DFT results

crystal	symmetry	case	method	remark	result	experiment
1T-HfS2	P-3m1	-	PET-OMAD-S+D3(BJ) (machine-learned potential)	-	G_VRH 33.03 GPa; E_VRH 81.06 GPa; c11 143.0 GPa; c12 27.76 GPa; c13 21.56 GPa; c33 58.49 GPa	-
Pd3CoSe2Te2	P3m1	-	PBE	-	DOS within ~0.4 eV of E_F 0.700 states/eV per atom	-
3C-aluminium nitride	-	-	PBE	-	m_e* 0.37 m0	-
Pb2SiGeC4	P3m1	m/n superlattice, m = 1, n = 1	PBE+D3(BJ)	-	E_form 0.97 eV atom⁻¹	-
PdPtGe2	Pmc2_1	m/n superlattice, m = 1, n = 1	MACE-MPA-0 (machine-learned potential)	-	E_form -0.48 eV atom⁻¹	-
NaAgIn2Se4	I-4	m/n superlattice, m = 1, n = 1	PBE0	-	theoretical energy band gap 2.28 eV	-
dithallium oxide	-	sheet	PBE+D3(BJ)	-	electron affinity (EA) 3.79 eV	-
Ni	Fm-3m	-	PBE	-	volume per atom 10.9 Å³ per atom	volume 10.94 Å³/atom (293 K, diffraction)
MoSeTe	-	sheet, double layer, interlayer rotation 180°, Te at the Se top site	rev-vdW-DF2	doubtful	electron affinity (EA) 5.11 eV	-
thorium nitride chloride	P4/nmm	-	r2SCAN	-	bulk modulus B_0 89 GPa	-
Pb2Sn2S2TeSe	Pc	m/n superlattice, m = 2, n = 2	optB88-vdW	-	volume per atom 30.2 Å³ per atom	-
TiNbSi2	Immm	-	r2SCAN	-	DOS within ~0.4 eV of E_F 0.461 states/eV per atom	-
MgCdHg2Te4	Pm	1 + 1 superlattice	PBE	-	m_e* 0.03 m0	-
Mn3Fe3SnGe	P-6m2	m/n superlattice, m = 1, n = 1	LDA	-	DOS within ~0.4 eV of E_F 1.056 states/eV per atom; degree of spin polarisation around E_F 10.33 %; maximum local spin moment 1.747 μB	-
AgCuAl	I4mm	-	EAM (force field)	-	volume per atom 15.7 Å³ per atom	-
InGaS2	-	sheet, parallel bilayer, S-on-In stacking	PET-OMat-S+D3(BJ) (machine-learned potential)	-	interlayer binding energy of the bilayer 0.287 J/m2	-